* Zr₂HfCN₂ (space group I4/mmm, no. 139): DFT-r2SCAN volume 12 Å³/atom
* Y3Mg2Ga (space group C2/m): r2SCAN+SOC volume 26 Å³/atom
* ScKSeS (space group C2/m, no. 12): DFT-PBEsol volume 24 Å³/atom
* RhRu₄ (space group P3̄m1, no. 164): MACE-MPA-0 (machine-learned potential) volume 14 Å³/atom
* PdRb₂H₄ (space group I4/mmm, no. 139): DFT-r2SCAN volume 21 Å³/atom; vs experiment: PdRb2H4 (P42/mnm): volume 20.60 Å³/atom (diffraction)
* Fe₂BiLaO₆ (space group R32, no. 155): MACE-MPA-0 (machine-learned potential) volume 13 Å³/atom
* ZnLa₃N (space group R3̄c, no. 167): DFT-r2SCAN volume 26 Å³/atom
* Ag₄Mg₂Ca (space group I4/mmm, no. 139): MS-B86bl volume 21 Å³/atom
* Sc2Mn3Zn3Cd (space group Cm): DFT-r2SCAN volume 15 Å³/atom
* HgPb₂S₃ (space group C2/m, no. 12): r2SCAN+SOC volume 26 Å³/atom
* Bi₄AuAg₃Sr₄ (space group P4̄3m, no. 215): DFT-PBEsol volume 29 Å³/atom
* CdZn₄S₄Se (space group I4̄, no. 82): SevenNet-0+D3(BJ) (machine-learned potential) volume 21 Å³/atom
* lithium niobate-type ZnGeO₃: DFT-PBEsol volume 10 Å³/atom
* U₃LaAs₄ (space group Pm3̄m, no. 221): DFT-PBEsol volume 24 Å³/atom
* ZnLi₂GeS₄ (space group Fmm2, no. 42): PET-MAD-S 1.6 (machine-learned potential) volume 20 Å³/atom; vs experiment: ZnLi2GeS4 (Pc): volume 19.84 Å³/atom (296 K, diffraction)
* GeO₂ (space group Pna2₁, no. 33): DFT-r2SCAN volume 15 Å³/atom; vs experiment: GeO2 (P42/mnm): volume 9.26 Å³/atom (diffraction)
* Au₄PdCa₅ (space group P4/mmm, no. 123): DFT-PBEsol volume 22 Å³/atom
* D024 Pd₃Zr (space group P6₃/mmc, no. 194): EAM (force field) volume 17 Å³/atom; vs experiment: volume 15.74 Å³/atom (diffraction)
* TiSrN₂ (space group P4/nmm, no. 129): r2SCAN+SOC volume 14 Å³/atom
* Ir₂HfSc (space group P4/mmm, no. 123): PET-MAD-S 1.6 (machine-learned potential) volume 17 Å³/atom
* MnWVTi (space group F4̄3m, no. 216): MACE-MPA-0 (machine-learned potential) volume 14 Å³/atom
* AlGa3Sb4O16 (space group C2): DFT-r2SCAN volume 10 Å³/atom
* LaC8 (space group P6/mmm): MACE-MPA-0 (machine-learned potential) volume 11 Å³/atom
* Ga₆In₂AsPSb₆ (space group Imm2, no. 44): DFT-PBEsol volume 28 Å³/atom
* Cu₃MnTe₄ (space group P4̄3m, no. 215): DFT-PBEsol volume 24 Å³/atom
* Lu₃Y₂LaN₆ (space group C2/m, no. 12): DFT-PBEsol volume 14 Å³/atom
* GeBiTe3 (space group P-31m): r2SCAN+D3(BJ)-ATM volume 34 Å³/atom
* Ti3Ni3Ge2Si (space group P-62m): DFT-PBEsol volume 13 Å³/atom
* Cu₂MgSrP₂ (space group C2/m, no. 12): DFT-PBEsol (remark: doubtful: it relaxed to a cell whose proportions differ from the given one's by over 8%) volume 17 Å³/atom
* Sn₈AuPd (space group P2/c, no. 13): DFT-PBEsol volume 24 Å³/atom
* NiAlMoW₅ (space group Pmm2, no. 25): DFT-r2SCAN volume 15 Å³/atom
* Nb₄Hf₅C₆ (space group P1, no. 1): DFT-PBEsol volume 14 Å³/atom